- zinc-blende SeZn (space group F-43m), (110) slab, slab thickness = 15.9 Å: LDA IP 5.8 eV; vs measured: ionisation energy 6.82 eV ((110) face)
- Ga2NP (space group P3m1), C substituting for P, 1 in 9: PBEsol electronic density of states near the Fermi level (within about 0.4 eV) 0.100 states/eV per atom